DFT results

PBE gives the wurtzite zinc telluride (11-20) surface (slab thickness = 8.7 Å) an IP of 5.39 eV. In the lab, ZnTe (F-43m) shows an ionisation energy of 5.79 eV.
PBE predicts that the (11-20) surface of MgCdTe2 in P3m1 (4.6 Å film) has an IP of 5.80 eV.
PBE+D3(BJ) predicts that a freestanding sheet of gold(I) bromide in P4_2/ncm (2 monolayers) has an IP of 5.30 eV.
LDA predicts that a sheet of WMoO6 in Pmn21 (2 layers) has an IP of 8.24 eV.
PBE predicts that the monoclinic AlGaO3 (100) surface in C2/m (slab thickness = 17.7 Å) has an IP of 7.04 eV.
LDA predicts that the In3P2As (100) surface in Imm2 (slab thickness = 8.3 Å) has an IP of 5.28 eV.
HSE06@PBE gives the lithium iodide (110) surface in Fm-3m (slab thickness = 6.3 Å) an IP of 6.09 eV. Experimentally, LiI (Fm-3m) has an ionisation energy of 7.3 eV (photoemission threshold).
revPBE+D3(BJ) predicts that the zinc-blende ZnSe (110) surface (slab thickness = 6.0 Å) has an IP of 5.54 eV. When the (110) surface of ZnSe (F-43m) is measured, the ionisation energy is 6.82 eV ((110) face).